Computed values

Formula & Symmetry & System & Functional & Remark & Result & expt. \\
\hline
LaH3 & Fm-3m & +0.5% uniaxial strain along [110] & MACE-MPA-0 (machine-learned potential) & - & volume 10.8 Å³/atom & - \\
AgCu2Al2 & R3m & - & SevenNet-l3i5 (machine-learned potential) & - & volume 14.6 Å³/atom & - \\
SnZrS₄ & - & freestanding sheet & DFT-PBE & - & mean in-plane Young's modulus of the sheet 57.81 N/m & - \\
TlAsF₆ (thallium(I) hexafluoroarsenate) & R-3 & - & DFT-PBE & - & theoretical band gap 4.48 eV & - \\
PtSi & P213 & - & DFT-r2SCAN & - & theoretical band gap 0.00 eV & PtSi (B31, Pnma): band gap = 0 eV (a metal, no gap) \\
B₂AlSb₃ & Imm2 & - & DFT-PBE & doubtful: the gap is so narrow that the bands may be inverted & hole mass (harmonic mean over directions) 0.184 m_e & - \\
V3S2Se4 & - & sheet, on the lattice of Sn3S2Se4 & DFT-PBEsol & - & magnetic moment 0.38 μB/atom & - \\
PbK₄CTe & R3m & - & PBE+D3(BJ) & - & formation energy 0.07 eV/atom & - \\
NiLa₂O₄ & Fmmm & - & DFT-PBE & - & lattice constant a 5.498 Å; lattice constant b 5.501 Å; lattice constant c 12.55 Å; density 7.010 g/cm³; mean distance to the nearest neighbour 2.138 Å; shortest distance from La to its first shell of neighbours 2.333 Å & density = 7.02 g/cm³ (powder, 298 K, from literature cell parameters, X-ray density) \\
AgMo & P2₁/m & - & EAM (force field) & doubtful & shear modulus (Hill average) 37.06 GPa; Young's modulus (Hill average) 101.2 GPa; Poisson's ratio (Hill average) 0.365; longitudinal speed of sound in a polycrystal 4.240 km/s; transverse speed of sound in a polycrystal 1.956 km/s; elastic Debye temperature 252.8 K & - \\
GaN & P-6m2 & - & rev-vdW-DF2 & - & density 5.098 g/cm³; mean distance to the nearest neighbour 1.858 Å; lattice constant a 3.218 Å; lattice constant c 6.083 Å; mean distance from the Ga site to its 3 nearest neighbours 1.858 Å & GaN (zincblende, wurtzite): density = 6.1 g/cm³ (300 K) \\
Hf₂YLaO₇ & Imma & - & PBE0@PBE & - & theoretical smallest direct gap 6.239 eV & - \\
ordered WS₁.₅Te₀.₅ & Imm2 & - & PBE+D3(BJ) & - & volume 19.3 Å³/atom & - \\
BaH2 & Pnma & - & MACE-MPA-0+D3(BJ) (machine-learned potential) & - & volume 17.6 Å³/atom & volume = 18.54 Å³/atom (diffraction) \\
Zn2GaAl3O8 & Cm & +1.5% biaxial strain in the (001) plane & PBEsol+D3(BJ) & - & electron effective mass 0.28 m_e & - \\
ordered Sn₀.₃₇₅Ge₀.₆₂₅ & Pm & - & DFT-r2SCAN & - & formation energy 0.06 eV/atom & - \\
KGe3P3 & Pmc21 & - & DFT (LDA) & - & volume 24.0 Å³/atom & - \\
ordered In₀.₅Al₀.₅N & P3m1 & ε_biax = +1% in the (0001) plane, all other strains zero & LAK & - & hole mass (harmonic mean over directions) 0.529 m_e; energy relative to the unstrained cell 2.760 meV/atom; mean in-plane stress, positive in tension 3.725 GPa & - \\
LiAuF₆ (lithium hexafluoroaurate) & R-3 & (0001) in-plane biaxial strain of -0.8% & HSE06@PBE & - & theoretical band gap 4.40 eV & - \\
beta-PbO2 & P42/mnm & - & PET-OMat-S (machine-learned potential) & - & volume 14.8 Å³/atom & volume = 13.88 Å³/atom (diffraction) \\
Ga5Sc3N8 & P3m1 & - & r²SCAN+SOC & - & hole mass (harmonic mean over directions) 0.696 m_e & - \\
CdCl₂ (cadmium(II) chloride) & - & freestanding sheet, biaxial strain ε_∥ = +1% & DFT-r2SCAN & - & energy relative to the unstrained cell 0.427 meV/atom; mean in-plane stress, positive in tension 0.415 N/m & - \\
Sn₈CuPd & C222 & - & DFT-PBE & - & density of states within about 0.2 eV of the Fermi level 0.424 states/eV per atom & - \\
Nb₅TaN₆ & C2/m & (001) in-plane biaxial strain of -1% & DFT-PBEsol & - & longest distance from N to its first shell of neighbours 2.298 Å; strain normal to the (001) plane 0.715 % & - \\
V₂CuSe₄ & Fd-3m & - & HSE03 & not the ground state & magnetic moment 0.45 μB/atom & - \\
FeCoNiSi6 & Imm2 & - & SevenNet-l3i5 (machine-learned potential) & without LO-TO splitting & highest zone-center phonon 401 cm-1 & - \\
Zn₂Hg₃CdSe₆ & P3m1 & - & DFT-PBEsol & - & volume 26.6 Å³/atom & - \\
ordered Sc₀.₅Al₀.₅N & Pna2₁ & - & DFT-r2SCAN & - & energy relative to the P-6m2 structure -115.7 meV/atom & - \\
Ti₂NaCSb & P4/mmm & - & DFT-PBEsol & without LO-TO splitting & highest zone-center phonon 556 cm-1 & - \\
ordered Sn₀.₅Si₀.₅O₂ & C2 & - & DFT-PBE & - & formation energy -2.04 eV/atom & - \\
Sn₆Mn₆Hf & P6/mmm & (0001) in-plane biaxial strain of -1.5% & PET-OMat-S (machine-learned potential) & - & volume 17.1 Å³/atom & - \\
Ag3Sn & Pm-3m & - & MACE-MPA-0 (machine-learned potential) & - & volume 19.6 Å³/atom & Ag3Sn (Pmmn): volume = 18.49 Å³/atom (diffraction) \\